KLa2CuTeS3 [R3m] / HSE06 / calculated E_g^dir 2.62 eV
InTe [P63/mmc] / HSE06 / calculated E_g^dir 1.26 eV / ρ 5.21 g/cm^3 [experiment: InTe (I4/mcm): density = 6.29 g/cm³ (298 K); InTe (P63/mmc): band gap = 1.8 eV (film, 2 layers, scanning tunnelling spectroscopy)]
TlNbO3 [Pm-3m] / HSE06 / calculated E_g^dir 0.76 eV / calculated SOC-corrected band gap 0.72 eV
Ta2BaK2O7 [No. 139] / HSE06 / calculated E_g^dir 3.93 eV / calculated SOC-corrected band gap 3.57 eV
Zn(OH)2 (zinc(II) hydroxide) [No. 164] / HSE06 / calculated E_g^dir 4.71 eV
K2SnF6 (potassium hexafluorostannate(IV)) [No. 136] / HSE06 / calculated E_g^dir 7.85 eV / calculated SOC-corrected band gap 7.85 eV
BaSnP2O8 [No. 12] / HSE06 / calculated E_g^dir 6.10 eV [experiment: optical gap = 3.65 eV (UV absorption edge, UV-Vis absorption)]
SnWO4 [P21/c] / HSE06 / calculated E_g^dir 3.16 eV [experiment: SnWO4 (β, P213): optical gap = 2.91 eV (powder, microcubes)]
Ag2ZnSnS4 (AZTS) [No. 121] / HSE06 / calculated E_g^dir 1.35 eV
NaMgScCN2F4 [No. 62] / HSE06 / calculated E_g^dir 5.28 eV
AuCs2Cl [No. 123] / HSE06 / calculated E_g^dir 1.89 eV
GeIBr [No. 216] / HSE06 / calculated E_g^dir 3.14 eV
ZrO2 (zirconium oxide) [No. 215] / HSE06 / calculated E_g^dir 5.82 eV [experiment: ZrO2 (monoclinic, P21/c): smallest direct gap = 5.3 eV (electron energy loss spectroscopy)]
Ba3N2H4 [No. 166] / HSE06 / calculated E_g^dir 2.66 eV
NaTa(BO3)2 [P-31c] / HSE06 / calculated E_g^dir 5.80 eV
PbBaTeO6 [No. 149] / HSE06 / calculated E_g^dir 3.41 eV